Calculated properties

calcium manganese iridium phosphide (CaMnIrP2) (No. 119) by SevenNet-0 (machine-learned potential) (remark: without LO-TO splitting) => top zone-centre optical mode 379 cm⁻¹
AgNS2 (No. 44) by r2SCAN+D3(BJ) => average volume per atom 17.6 Å³/atom
zirconium oxide (ZrO2) (No. 137), +1% uniaxial strain along [100] by revPBE => average volume per atom 11.8 Å³/atom [measured: unstrained ZrO2 (P42/nmc): volume 11.13 Å³/atom (diffraction)]
L12 ScPd3 (Pm-3m) by PET-MAD-S 1.6 (machine-learned potential) => v_L (polycrystal) 4.751 km/s, shear sound speed (polycrystalline) 2.526 km/s, Debye temperature Θ_D from the average sound velocity 335.6 K
CsSnBrI2 perovskite (No. 123), +1.5% biaxial strain in the (001) plane, other dimensions held by PBEsol => average in-plane stress (tensile positive) 0.691 GPa
tantalum tungsten nitride (TaWN2) (No. 123) by PET-OMat-S (machine-learned potential) => average volume per atom 10.6 Å³/atom
ordered In0.25Ga0.75Se (No. 156), +1.5% uniaxial strain along [11-20], other dimensions held by PBE0@PBE => calculated direct gap E_g,dir 1.765 eV
intermetallic Ru9Rh (No. 187), +2.4% biaxial strain in the (0001) plane by r²SCAN => D(E) averaged from about 0.2 eV below to about 0.2 eV above E_F 0.879 states/eV per atom, ΔE vs. the undeformed cell 29.49 meV/atom, average in-plane stress (tensile positive) 14.18 GPa